AgCa2Pt in #11
functional: r²SCAN
shear modulus: 23 GPa
Young's modulus: 61 GPa

Cs6RbAs in C2/c
functional: r²SCAN
volume: 99.5 Å³ per atom

Rb2Pb4O7 in P-1, element: Rb
functional: r²SCAN, harmonic
lowest optical phonon at Γ (negative if imaginary) by r2SCAN: 39 cm⁻¹
highest phonon at Γ without the LO shift by r2SCAN: 554 cm⁻¹
lowest phonon among the waves that double the cell (negative if imaginary) by r2SCAN: 17 cm⁻¹
most imaginary phonon (negative, or 0 if there is none) by r2SCAN: 0 cm⁻¹
top of the phonon spectrum by r2SCAN: 559 cm⁻¹
mean phonon frequency by r2SCAN: 238 cm⁻¹

Ca2N3V in #15, carriers: holes
functional: HSE06
hole mass in HSE06 without spin-orbit coupling, in the lightest direction: 0.76 mₑ
hole mass in HSE06 without spin-orbit coupling, in the heaviest direction: 2.89 mₑ
assured density-of-states mass of the holes in HSE06 without spin-orbit coupling: 2.07 mₑ
complexity factor of the holes in HSE06 without spin-orbit coupling: 2.2
assured complexity factor of the holes in HSE06 without spin-orbit coupling: 2.0
least vertical distance from the holes' band to the next, near its edge, in HSE06 without spin-orbit coupling: 0.05 eV

LiZnGaSe3 in Cm
functional: r²SCAN+rVV10 with independent particles and HSE06's gap
spread of the onset of absorption between polarisations: 0.33 eV
electronic permittivity by independent particles: 5.70
limiting solar efficiency of a film 500 nm thick: 9.7 %
absorption coefficient at 589 nm: 0.00 per μm

ordered Mg0.5Zn0.5S in #33
functional: r²SCAN
density: 3.02 g/cm³
energy above competing phases: 23 meV/atom
cohesive energy: 3.58 eV/atom

CsAu3Ga2 in Pnma
functional: r²SCAN
volume: 23.0 Å³ per atom
measured: volume 22.58 Å³/atom (293 K, diffraction)

Ge3Mg2O8 in #12
functional: r²SCAN
electronic permittivity: 3.28
lowest optical vibration at Γ: 176 cm⁻¹
highest vibration at Γ, with the longitudinal shift: 782 cm⁻¹

Ga2GeO5 in #58
functional: HSE06
computed least direct gap: 4.50 eV
density: 4.92 g/cm³
energy above competing phases: -4 meV/atom
measured: density 4.98 g/cm³

Ba3O12Ta4 in #229, temperature: 300, mass of: Ta, mass: 92.9
functional: Boltzmann equation in r²SCAN, with Ta's mass set to 92.9
remark: without scattering by electrons; metallic, and in good metals electrons carry most of the heat; the lattice part leaves out scattering by electrons, so may be too high
mean lattice thermal conductivity at 300 K by the Boltzmann equation in r2SCAN, with one element's mass changed: 12.12 W/(m K)
lattice thermal conductivity in its best direction at 300 K by the Boltzmann equation in r2SCAN, with one element's mass changed: 12.12 W/(m K)
lattice thermal conductivity in its worst direction at 300 K by the Boltzmann equation in r2SCAN, with one element's mass changed: 12.12 W/(m K)
ratio of the best direction's lattice thermal conductivity to the worst's at 300 K by the Boltzmann equation in r2SCAN, with one element's mass changed: 1.00
mean lattice thermal conductivity with one isotope of each element at 300 K by the Boltzmann equation in r2SCAN, with one element's mass changed: 12.16 W/(m K)
lattice thermal conductivity along a at 300 K by the Boltzmann equation in r2SCAN, with one element's mass changed: 12.12 W/(m K)

CuK2NbSe4 in #70
functional: r²SCAN
density: 3.87 g/cm³
energy above competing phases: -4 meV/atom
cohesive energy: 3.88 eV/atom

AgGaS3Zn in #8
functional: r²SCAN+rVV10
lattice thermal conductivity in its best direction at 300 K by the Boltzmann equation in r2SCAN: 3.63 W/(m K)

nitryl hexafluoroantimonate in #65
functional: HSE06
computed least direct gap: 5.82 eV

thortveitite-type indium digermanate in #12
functional: r²SCANh
volume: 12.9 Å³ per atom
measured: volume 12.54 Å³/atom (diffraction)

Al2GeSe in #115
functional: G0W0 with spin-orbit coupling
computed band gap: 1.44 eV

Al3Fe7 in #166
functional: r²SCAN+rVV10
formation energy: -0.14 eV per atom

SSiTe in #2
functional: HSE06
net magnetic moment: 0.00 μB per atom

SrDy2O4 in Pnma
functional: r²SCAN0
density: 7.84 g/cm³
energy above competing phases: -9 meV/atom

zinc diazide in #5
functional: r²SCAN
density: 2.52 g/cm³
energy above competing phases: 415 meV/atom
cohesive energy: 3.92 eV/atom

AsBePSn in #9, (1 1 -1) facet
functional: r²SCAN+rVV10
remark: may be polar
surface energy: 1.17 J/m²

GeO8P2Sr in #12
functional: a calculation of effective masses (r²SCAN on HSE06's structure, without spin-orbit coupling)
holes' distance to the next band at their edge: 0.47 eV

ordered Ga0.5Al0.5N in #26
functional: HSE06
computed band gap: 4.38 eV

Ag3SbSe4 in #121
functional: r²SCAN+rVV10
density: 5.82 g/cm³
energy above competing phases: 52 meV/atom
cohesive energy: 3.01 eV/atom
states at Fermi level: 0.00 per eV per atom

HfNbO4 in #109
functional: HSE06
free path beyond which half of the heat is carried at 300 K by the Boltzmann equation in HSE06: 36.8 nm
share of the heat-carrying phonons' scattering that is by four-phonon collisions at 300 K by the Boltzmann equation in HSE06: 6.6 %
share of the lattice thermal conductivity in HSE06 at 300 K that is left in grains of 50 nm: 55.8 %

AsRb in #19
functional: r²SCAN's bands fitted to HSE06's (with spin-orbit coupling)
band gap of the bands used, in HSE06 with spin-orbit coupling: 1.23 eV

ilmenite-type manganese metastannate in #148, temperature: 300
functional: HSE06
remark: without scattering by spins
lattice thermal conductivity in its best direction at 300 K by the Boltzmann equation in HSE06: 8.76 W/(m K)
mean lattice thermal conductivity with one isotope of each element at 300 K by the Boltzmann equation in HSE06: 8.11 W/(m K)
lattice thermal conductivity along a at 300 K by the Boltzmann equation in HSE06: 8.76 W/(m K)
lattice thermal conductivity along b at 300 K by the Boltzmann equation in HSE06: 8.76 W/(m K)
lattice thermal conductivity along c at 300 K by the Boltzmann equation in HSE06: 6.61 W/(m K)

platinum digermanide in #58
functional: anisotropic Eliashberg theory in r²SCAN
superconducting temperature by anisotropic Eliashberg theory in r2SCAN: 0.6 K

La2O4Sr in #227
functional: r²SCAN
volume: 19.6 Å³ per atom

AgScW2O8 in C2/m
functional: r²SCAN with independent particles and HSE06's gap
Abbe number: 26.6
spread of the onset of absorption between polarisations: 0.10 eV
electronic permittivity by independent particles: 4.89
limiting solar efficiency of a film 500 nm thick: 0.0 %
absorption coefficient at 589 nm: 0.00 per μm

CuSi4Zr2 in #63, (0 4 1) facet
functional: r²SCAN+rVV10
work function: 4.88 eV

AgUF6 in P42/m
functional: r²SCAN+U
largest atomic moment: 0.89 μB
magnetisation: 0.00 T
lead of parallel spins over the best other order: -2 meV per magnetic atom

HgZnBe2Se4 in I-42m
functional: r²SCAN+rVV10
lattice thermal conductivity along a at 300 K by the Boltzmann equation in r2SCAN: 5.51 W/(m K)
lattice thermal conductivity along b at 300 K by the Boltzmann equation in r2SCAN: 5.51 W/(m K)
lattice thermal conductivity along c at 300 K by the Boltzmann equation in r2SCAN: 2.93 W/(m K)
free path beyond which half of the heat is carried at 300 K by the Boltzmann equation in r2SCAN: 35.6 nm
mean lattice thermal conductivity with one isotope of each element at 300 K by the Boltzmann equation in r2SCAN: 4.81 W/(m K)
share of the heat-carrying phonons' scattering that is by four-phonon collisions at 300 K by the Boltzmann equation in r2SCAN: 15.4 %